DFT results

formula; space group; case; lab value; method; remark; result
La2Zn6Pb3Si; P-6m2; -; -; GGA-PBEsol; -; formation energy -0.04 eV per atom
CrGe2MoTe6; R3; nanosheet, 1 layer; -; PBE+D3(BJ); -; "mean distance to the nearest neighbour 2.603 Å; height between the outermost atoms 3.509 Å; lattice constant a 6.848 Å"
zinc germanium nitride (ZnGeN2); R-3m; -; ZnGeN2 (Pna21): volume 11.40 Å³/atom (diffraction); DFT-LDA; -; volume 9.2 Å³ per atom
CoFe; P-6m2; (11-20) slab, 7.3 Å film; -; GGA-PBEsol; doubtful; surface energy 3.83 J/m²
HfPt3S3Se5; -; nanosheet; -; GGA-PBE; doubtful; ionization energy 5.17 eV
BiSb3Se4Te2; P1; Si substituting for Sb (site 1 of 3), 1 in 9; -; PBE+D3(BJ); -; "lattice constant a 4.093 Å; lattice constant b 7.119 Å; lattice constant c 9.915 Å; mean distance from the doped site to its 3 nearest neighbours 2.441 Å; change in volume per atom -1.891 %"
B4 magnesium selenide; -; (10-10) slab, 7.3 Å film; bulk MgSe (zinc blende, F-43m): band gap 4.05 eV (300 K); DFT-LDA; -; theoretical band gap 2.77 eV
GaInS3; R3c; (11-20) slab, 12.7 Å film; bulk GaInS3 (P61): band gap 2.73 eV (imaging spectroscopic ellipsometry); PBE0@PBE; -; theoretical band gap 3.16 eV
MoSe4W; Cm; nanosheet, 2 layers; Mo0.5W0.5Se2 (monolayer, P63/mmc): optical gap 1.57 eV (monolayer, 300 K, photoluminescence); HSE06@PBE; -; theoretical band gap 1.77 eV
ilmenite magnesium metastannate; -; (11-20) slab, 7.9 Å film; -; DFT-LDA; doubtful: it includes the strain energy of another functional's geometry; surface energy 1.85 J/m²
3R-silver nickelate; R-3m; -; AgNiO2 (2H delafossite, charge-ordered tripled cell, P6322): ordered moment 1.552 μB (for Ni, 4 K, neutron powder diffraction); HSE; -; largest spin moment on one atom 1.208 μB
L12 Co3Pt; -; (111) slab, 4.2 Å film; -; GGA-PBEsol; -; magnetic moment 1.42 μB per atom
Fe6GeSi3Sn2; P-6m2; -; -; PET-OMat-S (machine-learned potential); -; volume 14.5 Å³ per atom
Ge2TiZr; P-6m2; (11-20) slab, 7.9 Å film; -; DFT-LDA; doubtful: it includes the strain energy of another functional's geometry; surface energy 2.08 J/m²
GeO4Si; Cmmm; neutral vacancy on the O sublattice (next to 2 Ge and 1 Si), under -1.5% of biaxial strain in the (001) plane ({001} on the underlying tetragonal axes), 24-atom cell; -; HSE06@PBE; -; "theoretical widest gap near the Fermi level 3.303 eV; theoretical gap between filled and empty levels 3.303 eV"
MgZn3O4; P-43m; -; -; rigid-ion Morse (force field); -; volume 11.8 Å³ per atom
GaAl3O6; R3; neutral Ga vacancy, 40-atom cell; -; DFT-LDA; -; "net spin moment of the cell 3 μB; largest spin moment on one atom 0.377 μB"
AlGaIn2O6; P-6m2; Zn substituting for In, 1 in 6; -; DFT-LDA; -; "net spin moment of the cell 1 μB; largest spin moment on one atom 0.111 μB"
CuPt-ordered AlAs2Ga; -; (11-20) slab, 8.0 Å film; -; DFT-LDA; -; ionization energy 5.31 eV
Hg3S2Te; P3m1; (11-20) slab, 8.8 Å film; -; PBE+D3(BJ); -; electron affinity 4.52 eV
C11b AlCr2; I4/mmm; (110) slab, 8.4 Å film; -; GGA-PBE; doubtful; surface energy 2.30 J/m²
half-Heusler MnPtSb; -; (110) slab, 6.6 Å film; -; BLYP; doubtful: it includes the strain energy of another functional's geometry; surface energy 0.61 J/m²
S2Se4Sn3; C2/m; nanosheet, 2 layers; -; r2SCAN+D3(BJ); -; ionization energy 6.51 eV
PtTe; R-3m; Sb substituting for Te, under +1% of biaxial strain in the (0001) plane, 1 in 14; -; MS2; doubtful: it includes the strain energy of another functional's geometry; substitution energy 0.19 eV
Ag2BiO3; Pc; Hg substituting for Ag (site 1 of 4), 1 in 8; -; GGA-PBEsol; -; "lattice constant a 6.108 Å; lattice constant b 6.211 Å; lattice constant c 11.52 Å; change in volume per atom 2.272 %"
nickel ditelluride (NiTe2); Pa-3; Cr substituting for Ni, 1 in 8; -; r²SCAN; doubtful; substitution energy -0.02 eV
arsenic selenide (As2Se3); C2/m; -; -; PBE+D3(BJ); -; mean spacing of the layers 6.586 Å
CSTl2V; P-6m2; (11-20) slab, 6.9 Å film; -; HSEsol; -; largest spin moment on one atom 1.166 μB
GeHSi3; -; nanosheet, with F for the outermost H; -; HSE06@PBE; -; electron affinity 6.11 eV
SeSnTe; -; I substituting for Se in a sheet, 25% I; -; r²SCAN; -; density of states within about 0.4 eV of the Fermi level 0.275 states/eV per atom
BiSbTe3; P21/m; -; -; DFT-LDA; doubtful: it includes the strain energy of another functional's geometry; formation energy -0.16 eV per atom
AlGa2In2P5; Imm2; (010) slab, 4.0 Å film; -; optB88-vdW; -; electron affinity 3.74 eV